At the PBE level, C₂NNbW₂ (space group P3m1) shows a DOS within ~0.2 eV of E<sub>F</sub> of 0.207 states/eV per atom.
According to PBE, Al<sub>6</sub>AsP<sub>2</sub>Sb<sub>3</sub> (space group Cm) (-0.8% uniaxial deformation along [001]) has a computed lowest direct band-gap energy E<sub>dir</sub> of 0.375 eV.
According to PBEsol, CoCu<sub>2</sub>Pt<sub>2</sub> (space group R3m) has a computed energy band gap of 0.00 eV.
At the r²SCAN level, Ba<sub>2</sub>H<sub>6</sub>Hg (space group I4/mmm) shows an a of 4.375 angstrom, a cell parameter along the c axis of 14.13 angstrom, a density ρ of 5.908 g/cc and an average nearest-neighbor distance ⟨d<sub>NN</sub>⟩ of 2.250 angstrom.
According to PET-MAD-S 1.6 (machine-learned potential), Si3C2Ge (space group Cm) has a volume per atom of 13.1 Å^3/atom.
At the PBEsol level, Bi<sub>4</sub>ClO<sub>4</sub>P (space group C2/m) shows a density ρ of 8.815 g/cc, an average nearest-neighbor distance ⟨d<sub>NN</sub>⟩ of 2.389 angstrom, an a of 12.37 angstrom, a length of lattice vector b of 3.825 angstrom, a cell parameter along the c axis of 7.922 angstrom and a lattice parameter β (conventional cell) of 103.8 °.
According to BLYP, Pt5SbPb (space group P4/mmm) has a DOS within ~0.2 eV of E<sub>F</sub> of 0.684 states/eV per atom.
According to PBEsol, As<sub>2</sub>Zn<sub>3</sub> (space group Pn-3m) has a volume per atom of 20.0 Å^3/atom. When it is measured, the volume is 19.61 Å³/atom (diffraction).